Formula & Space group & Case & expt. & Theory & Result \\
\hline
GaAl2Bi3 & P3m1 & on the lattice of GaAl2Sb3 & - & DFT (r2SCAN) & mean NN distance 2.669 Å; mean Bi-site bond distance (CN = 4) 2.671 Å \\
vacancy-ordered double perovskite rubidium hexachlorostannate(IV) & Fm$\bar{3}$m, #225 & - & - & BLYP & shear modulus (VRH average) 4.07 GPa; E$_{Hill}$ 10.54 GPa; elastic stiffness constant C$_{11}$ 12.87 GPa; elastic stiffness constant C$_{12}$ 6.36 GPa; elastic stiffness constant C$_{44}$ 4.73 GPa \\
Sn$_{2}$NiSrGe & I4mm, #107 & - & - & HISS & lowest Γ-point phonon frequency excluding acoustic modes (imaginary reported as negative) 86.48 cm⁻¹ \\
C$_{10}$H$_{6}$S$_{2}$ & P$\bar{1}$, #2 & - & - & HSE06+D3 & calculated band-gap energy 3.29 eV \\
Y$_{6}$Mg$_{2}$N & Fm$\bar{3}$m, #225 & - & - & hybrid DFT (HSE06) & calculated band-gap energy 0.00 eV \\
ScPO$_{4}$ (scandium(III) phosphate) & Cmcm, #63 & - & ScPO4 (I41/amd): volume = 10.50 Å³/atom (diffraction) & MS1 & atomic volume 12.0 A^3/atom \\
Sc5GaN6 & P4/mmm & - & - & DFT (r2SCAN) & calculated band-gap energy 0.49 eV \\
SnAgAu$_{4}$ & C2/m, #12 & - & - & DFT-PBEsol & DOS within ~0.2 eV of E$_{F}$ 0.242 states/eV per atom \\
NbGe2 & I4/mmm & -1.5% biaxial strain in the (001) plane & - & DFT (r2SCAN) & DOS within ~0.2 eV of E$_{F}$ 0.279 states/eV per atom; average v$_{F}$ 7.469 10⁵ m/s; strain-induced change in total energy 8.048 meV per atom; mean in-plane stress (negative in compression) -5.356 GPa \\
PdNi2In & P4/mmm & - & - & DFT (r2SCAN) & DOS within ~0.2 eV of E$_{F}$ 0.735 states/eV per atom; average v$_{F}$ 3.029 10⁵ m/s; spin polarization near the Fermi level -67.23 %; highest spin moment of any atom 0.429 μ_B \\
AgGaBa$_{2}$O$_{4}$ & P4/mmm, #123 & - & - & SevenNet-0 (machine-learned potential) & formation energy from the elements -1.95 eV per atom \\
WAlO4 & Cmmm & - & WAlO4 (C2/m): volume = 9.78 Å³/atom (diffraction) & PET-MAD-S 1.6 (machine-learned potential) & atomic volume 9.9 A^3/atom \\
AsSe (arsenic monoselenide) & P6$_{3}$/mmc, #194 & pressure: 4.5 GPa & - & MVS & average v$_{F}$ 6.624 10⁵ m/s \\
Al$_{6}$Ni$_{2}$CaSr & Amm2, #38 & - & - & DFT-PBEsol & formation energy from the elements -0.35 eV per atom \\
AlB$_{4}$NP$_{4}$ & R3m, #160 & pressure: 20 GPa & - & hybrid DFT (HSE06) & atomic volume 10.5 A^3/atom \\
SrTeSe$_{2}$ & P4mm, #99 & - & - & HSEsol & calculated band-gap energy 0.00 eV \\